GGA-PBEsol gives a sheet of 3R-MoS2 (space group R3m) (2 layers) (remark: doubtful) an ionisation energy of 5.42 eV. Experiment gives MoS2 (2H monolayer, P63/mmc) an ionisation energy of 6.02 eV (monolayer, UPS).
GGA-PBE predicts that a sheet of Ga2SeS (remark: doubtful) has an ionisation energy of 6.14 eV.
GGA-PBE gives the (010) surface of AlH3 (space group Pnnm) (11.1 Å film) an ionisation energy of 6.25 eV.
SCAN predicts that a sheet of alpha-GeSe (space group Pnma) (3 layers) has an ionisation energy of 4.72 eV. Experimentally, GeSe (orthorhombic (GeS-type, Pnma)) has an ionisation energy of 5.47 eV (photoemission).
r²SCAN gives ordered PbS0.5Te0.5 (11-20) (space group R-3m) (4.4 Å thin film) an ionisation energy of 4.95 eV.
r²SCAN predicts that ordered Hg0.5Cd0.5S0.5Te0.5 (11-20) (space group P3m1) (6.6 Å thin film) has an ionisation energy of 5.79 eV.
GGA-PBE predicts that a 2D form of ordered Mo0.5W0.5SSe (remark: doubtful) has an ionisation energy of 5.89 eV.
HSE06@PBE gives ordered GeS0.2Te0.8 (010) (space group Cm) (6.2 Å thin film) an ionisation energy of 5.20 eV.
LDA gives a sheet of Janus SnSSe (space group P3m1) (2 layers) (remark: doubtful) an ionisation energy of 6.05 eV.
HSE06@PBE predicts that ZnSiN2 (11-20) (space group P3m1) (4.6 Å thin film) has an ionisation energy of 6.56 eV.
HSE06@PBE gives Sn3Ge3SeS2Te3 (010) (space group Cm) (18.6 Å thin film) an ionisation energy of 4.70 eV.
HSE predicts that a 2D form of 2H-WTe2 (space group P63/mmc) (number of layers: 2) has an ionisation energy of 4.98 eV.
PW91 gives the (11-20) surface of Zn2SeTe (space group P3m1) (8.3 Å film) an ionisation energy of 5.53 eV.
GGA-PBE predicts that CoAlO3 (0001) (space group R-3) (8.6 Å thin film) has an ionisation energy of 6.85 eV.
r2SCAN+rVV10 predicts that the (11-20) surface of MgZn2S3 (space group R3m) (7.7 Å film) has an ionisation energy of 6.51 eV.
LDA predicts that a 2D form of GeSb2SeTe3 (space group R3m) (number of layers: 2) (remark: doubtful: the k-points may have missed a band edge, or a crossing of bands) has an ionisation energy of 3.84 eV.